tetragonal Ti2Sn3O10 (space group P-421m)
functional: rigid-ion Morse (force field)
remark: without LO-TO splitting
highest-frequency Γ mode without LO–TO splitting: 882 1/cm

hexagonal ScBN2 (space group P-6m2)
functional: rev-vdW-DF2
remark: without LO-TO splitting
highest-frequency Γ mode without LO–TO splitting: 951 1/cm

rock-salt TiN (space group Fm-3m)
functional: LDA
remark: without LO-TO splitting
highest-frequency Γ mode without LO–TO splitting: 553 1/cm

cubic SrTiO3 (space group Pm-3m)
functional: PBEsol
remark: without LO-TO splitting
highest-frequency Γ mode without LO–TO splitting: 536 1/cm
experimental value: highest zone-centre phonon = 546.1 cm⁻¹ (cubic perovskite, single crystal, 300 K, FTIR reflectivity)

AlGaP2 (space group P-4m2)
functional: PBE
remark: without LO-TO splitting
highest-frequency Γ mode without LO–TO splitting: 423 1/cm

tetragonal HgBa2CuO4 (space group P4/mmm), biaxially strained by -1.5% in the (001) plane
functional: MACE-MPA-0 (machine-learned potential)
remark: without LO-TO splitting
highest-frequency Γ mode without LO–TO splitting: 587 1/cm

trigonal GaAl2AsSb2 (space group P3m1)
functional: PBEsol
remark: without LO-TO splitting
highest-frequency Γ mode without LO–TO splitting: 351 1/cm

cubic CoPdAgIn (space group F-43m), at a pressure of 4 GPa
functional: PET-OMat-S (machine-learned potential)
remark: without LO-TO splitting
highest-frequency Γ mode without LO–TO splitting: 178 1/cm

hexagonal actinium nitride (AcN) (space group P63mc), +1.5% biaxial strain in (0001), no Poisson relaxation
functional: PBEsol
remark: without LO-TO splitting
highest-frequency Γ mode without LO–TO splitting: 370 1/cm

perovskite potassium magnesium fluoride (space group Pm-3m), biaxially strained by +2% in the (001) plane
functional: PBEsol
remark: without LO-TO splitting
highest-frequency Γ mode without LO–TO splitting: 500 1/cm
experimental value: KMgF3 (Pm-3m): highest zone-centre phonon = 457 cm⁻¹ (at room temperature, by far-infrared reflectivity, on a single crystal)

TiS2 (space group P-3m1), -3% biaxial strain in the (0001) plane
functional: GFN1-xTB (tight binding)
remark: doubtful: it relaxed to a cell whose proportions differ from the given one's by over 8%; without LO-TO splitting
highest-frequency Γ mode without LO–TO splitting: 334 1/cm

tetragonal LiCaSb (space group P4/nmm), biaxially strained by +2% in the (001) plane
functional: WC
remark: without LO-TO splitting
highest-frequency Γ mode without LO–TO splitting: 391 1/cm

cubic Li3Zn (space group Fm-3m), fixed Li3Au cell
functional: PET-OMat-S (machine-learned potential)
remark: without LO-TO splitting
highest-frequency Γ mode without LO–TO splitting: 393 1/cm

tetragonal lithium indium oxide
functional: PET-OMAD-S (machine-learned potential)
remark: without LO-TO splitting
highest-frequency Γ mode without LO–TO splitting: 555 1/cm

trigonal Sc2Al3BN6 (space group P3m1)
functional: MACE-MPA-0 (machine-learned potential)
remark: without LO-TO splitting
highest-frequency Γ mode without LO–TO splitting: 1002 1/cm

tetragonal ordered Cd0.5Hg0.5Te (space group P-4m2)
functional: PBEsol
remark: without LO-TO splitting
highest-frequency Γ mode without LO–TO splitting: 147 1/cm